DFT results

When SrTl (Pm-3m, cubic) is calculated with MACE-MPA-0 (machine-learned potential) (remark: without LO-TO splitting), the ω_max(Γ) is 82 cm⁻¹.
When a two-dimensional (2D) nanosheet of SnBi2Te4 (in the unit cell of GeBi2Te4) is calculated with PET-MAD-S 1.6 (machine-learned potential) (remark: without LO-TO splitting), the ω_max(Γ) is 149 cm⁻¹.
When Se (P3121) is measured, the highest zone-centre phonon is 237 cm⁻¹ (trigonal, A1 mode, Raman scattering). When gray Se is calculated with GGA-PBE (remark: without LO-TO splitting), the ω_max(Γ) is 226 cm⁻¹.
When HfV3Si4 (Pm, monoclinic) is calculated with PET-OMat-S (machine-learned potential) (remark: without LO-TO splitting), the ω_max(Γ) is 465 cm⁻¹.
When PdFe2 (P63/mmc, hexagonal) is calculated with EAM (force field) (remark: without LO-TO splitting), the ω_max(Γ) is 255 cm⁻¹.
We ran GGA-PBE on KNaBiNbO6 (Pmmm, orthorhombic) (remark: without LO-TO splitting) and found that its ω_max(Γ) is 746 cm⁻¹.
We ran PET-OMat-S (machine-learned potential) on a two-dimensional (2D) nanosheet of Sb2Te3 (remark: without LO-TO splitting) and found that its ω_max(Γ) is 169 cm⁻¹.
We ran GGA-PBEsol on Ruddlesden-Popper Sr2SnO4 (I4/mmm, tetragonal) ((100) plane strained biaxially by -2.4%) (remark: without LO-TO splitting) and found that its ω_max(Γ) is 796 cm⁻¹.
When NaHgSb (P63/mmc, hexagonal) is calculated with PET-MAD-S 1.6+D3(BJ) (machine-learned potential) (remark: without LO-TO splitting), the ω_max(Γ) is 148 cm⁻¹.
When IrCu (P-6m2, hexagonal) is calculated with GGA-PBEsol (remark: without LO-TO splitting), the ω_max(Γ) is 249 cm⁻¹.
When CoPdSn4 (P4/mmm) is calculated with RPBE (remark: without LO-TO splitting), the ω_max(Γ) is 170 cm⁻¹.
We ran GGA-PBEsol on a two-dimensional (2D) nanosheet of LiSbSe2 (remark: without LO-TO splitting) and found that its ω_max(Γ) is 277 cm⁻¹.
We ran r²SCAN on Cs2SnI6 (Fm-3m) (-2% biaxial strain in the (001) plane) (remark: without LO-TO splitting) and found that its ω_max(Γ) is 162 cm⁻¹.
When ordered CdSe0.5Te0.5 (P3m1, trigonal) ((0001) plane strained biaxially by +2.25%) is calculated with SevenNet-l3i5 (machine-learned potential) (remark: without LO-TO splitting), the ω_max(Γ) is 159 cm⁻¹.
We ran GGA-PBEsol on NbTeF2 (P4/mmm, tetragonal) (remark: without LO-TO splitting) and found that its ω_max(Γ) is 536 cm⁻¹.
We ran LDA on MoSTe (R3m, rhombohedral) ((0001) plane strained biaxially by -1.5%) (remark: without LO-TO splitting) and found that its ω_max(Γ) is 427 cm⁻¹.
We ran MACE-MPA-0 (machine-learned potential) on ScLuO3 (P3m1, trigonal) (remark: without LO-TO splitting) and found that its ω_max(Γ) is 519 cm⁻¹.
When AgAl3 (P4/mmm) is calculated with GGA-PBE (remark: without LO-TO splitting), the ω_max(Γ) is 278 cm⁻¹.
In experiments on unstrained ZnSe (zincblende, F-43m), the highest zone-centre phonon is 207 cm⁻¹ (Raman scattering). When zinc-blende ZnSe (-2% axial strain in the [111] direction) is calculated with GGA-PBEsol (remark: without LO-TO splitting), the ω_max(Γ) is 215 cm⁻¹.
When wurtzite AlP ((11-20) plane strained biaxially by -1.2%) is calculated with r²SCAN (remark: without LO-TO splitting), the ω_max(Γ) is 447 cm⁻¹.
Experiment gives unstrained SiO2 (rutile (stishovite), P42/mnm) a highest zone-centre phonon of 967 cm⁻¹ (Raman scattering). When SiO2 (P6422, hexagonal) ((0001) plane strained biaxially by +4.5%, remaining dimensions unchanged) is calculated with non-SCC DFTB (tight binding) (remark: without LO-TO splitting), the ω_max(Γ) is 1099 cm⁻¹.
We ran PET-OMAD-S (machine-learned potential) on Sn2C3Si3 (P3m1, trigonal) (remark: without LO-TO splitting) and found that its ω_max(Γ) is 1025 cm⁻¹.
Experiment gives unstrained In2O3 (R-3c) a highest zone-centre phonon of 590.3 cm⁻¹ (powder, room-temperature Raman scattering). We ran GGA-PBE on corundum-type In2O3 ((0001) plane strained biaxially by +2%) (remark: without LO-TO splitting) and found that its ω_max(Γ) is 542 cm⁻¹.
We ran GGA-PBE on ordered W0.5Mo0.5O3 (P4mm, tetragonal) (remark: without LO-TO splitting) and found that its ω_max(Γ) is 989 cm⁻¹.